Calculated properties

Within PBEsol, tetragonal Mn-Ir-Co-Ga compound Mn2IrCo3Ga2 [P-4m2] is found to have a volume of 12.0 Å³/atom.
Within PBEsol, trigonal yttrium zirconium nitride (Y2ZrN3) [P-3m1] is found to have a volume of 13.3 Å³/atom.
Within r2SCAN, Ga4AlInN6 [R3] is found to have a volume of 11.9 Å³/atom.
trigonal GaSF [P3m1] (at 2 GPa) was studied in LDA, where its volume equals 17.4 Å³/atom.
Within r2SCAN, tetragonal Mo-Cr compound Mo8Cr [I4/mmm] is found to have a volume of 15.2 Å³/atom.
rhombohedral Ru-Pt-Ga compound Ru3PtGa4 [R-3m] was studied in PBEsol, where its volume equals 13.6 Å³/atom.
monoclinic barium strontium palladium telluride (Ba3SrPd4Te4) [C2] (-0.75% biaxial strain in the (010) plane) was studied in r2SCAN, where its volume equals 28.8 Å³/atom.
Within HISS, trigonal Co-Pd-Au-In compound CoPdAu2In [P3m1] (+2% uniaxial strain along [0001]) is found to have a volume of 18.5 Å³/atom.
tetragonal zirconium tantalum carbide (Zr4TaC4) [I4/m] was studied in PBEsol, where its volume equals 13.7 Å³/atom.
Within MACE-MPA-0 (machine-learned potential), orthorhombic iron nickel selenide (FeNiSe2) [Pnnm] is found to have a volume of 15.6 Å³/atom.
orthorhombic Ta-W-Mo compound Ta3W3Mo2 [Immm] was studied in HSE06, where its volume equals 16.4 Å³/atom.
Within rVV10, monoclinic C7H4NiO2S7 [C2/c] (at 2 GPa) is found to have a volume of 13.6 Å³/atom. When C7H4NiO2S7 (C2/c) at ambient pressure is measured, the volume is 15.38 Å³/atom (diffraction).